GGA-PBEsol gives hexagonal Sc3Cu4Si2 (space group P-62m) a volume of 15.1 Å³ per atom.

HSE predicts that tetragonal TiAu4 (space group I4/m) has a volume of 16.9 Å³ per atom.

r2SCAN+SOC gives CuSn2 (space group Pnma) a volume of 21.4 Å³ per atom.

PET-OMat-S (machine-learned potential) gives monoclinic Pt7Sn3 (space group C2/m) a volume of 17.3 Å³ per atom.

HSE06+D3 gives trigonal Mg2Al2Se5 (space group P-3m1) a volume of 23.1 Å³ per atom.

SevenNet-0+D3(BJ) (machine-learned potential) gives tetragonal ScSiGeTaO8 (space group I-4m2) a volume of 10.9 Å³ per atom.

r²SCAN predicts that trigonal AuAgCuIn (space group P3m1) has a volume of 17.5 Å³ per atom.

r²SCAN gives rhombohedral Sr3CaMgIn3 (space group R3m) a volume of 32.7 Å³ per atom.

r²SCAN predicts that orthorhombic LaCo2AsN (space group Cmcm) has a volume of 14.6 Å³ per atom.

r²SCAN predicts that orthorhombic Cs2CaI3Cl (space group Immm) has a volume of 46.6 Å³ per atom.

Experiment gives ZrGeO4 (I41/a) a volume of 10.41 Å³/atom (diffraction). GGA-PBEsol predicts that monoclinic zirconium orthogermanate (space group P21/c) has a volume of 11.0 Å³ per atom.

PET-OMat-S (machine-learned potential) gives hexagonal LaScNi4 (space group P6/mmm) a volume of 16.9 Å³ per atom.

r²SCAN predicts that monoclinic BaSr3Ge2As4 (space group P21) has a volume of 28.9 Å³ per atom.

GGA-PBEsol gives orthorhombic Ca2PdCuP2 (space group Amm2) a volume of 18.8 Å³ per atom.

PET-OMAD-S (machine-learned potential) gives rhombohedral MgCdHg3S5 (space group R3m) a volume of 24.6 Å³ per atom.

EAM (force field) predicts that trigonal Ta2Mo (space group P-3m1) has a volume of 17.1 Å³ per atom.

r²SCAN predicts that Ba3SrBi2S (space group Immm) has a volume of 42.8 Å³ per atom.

vdW-DF2 gives triclinic Sn3SiAs4S4 (space group P1) (remark: doubtful: it relaxed to a cell whose proportions differ from the given one's by over 8%) a volume of 30.1 Å³ per atom.

r²SCAN predicts that Sc4SnSe3 (space group Cmmm) has a volume of 21.7 Å³ per atom.

r²SCAN gives CoPd4Ni3 (space group P3m1) a volume of 13.0 Å³ per atom.

PET-OMAD-S (machine-learned potential) gives monoclinic MgZnMo2O8 (space group P2) a volume of 10.9 Å³ per atom.

PET-OMat-S (machine-learned potential) predicts that hexagonal Hf2Fe3Sn (space group P63/mmc) has a volume of 15.7 Å³ per atom.

mBEEF gives monoclinic Cs8S2TeSe (space group C2/m) a volume of 51.4 Å³ per atom.

LDA predicts that zincblende germanium carbide has a volume of 11.9 Å³ per atom.

GGA-PBEsol gives cubic Hf6In2N (space group Fm-3m) a volume of 19.0 Å³ per atom.

r²SCAN predicts that Cs2CaI2Cl2 (space group I4/mmm) has a volume of 47.0 Å³ per atom.

r²SCAN predicts that Sn3Cu2Ag (space group R-3c) has a volume of 20.2 Å³ per atom.

r²SCAN predicts that Pb4STe2Se (space group C2/m) has a volume of 31.3 Å³ per atom.

GGA-PBEsol predicts that hexagonal Y2Pt3Cu (space group P63/mmc) has a volume of 17.7 Å³ per atom.

r²SCAN gives monoclinic PbGe2F6 (space group C2/m) a volume of 16.9 Å³ per atom.

MACE-MPA-0 (machine-learned potential) predicts that monoclinic Bi2SO6 (space group C2/c) has a volume of 13.1 Å³ per atom.

GGA-PBEsol gives cubic ordered PuSe0.75S0.25 (space group Pm-3m) a volume of 23.3 Å³ per atom.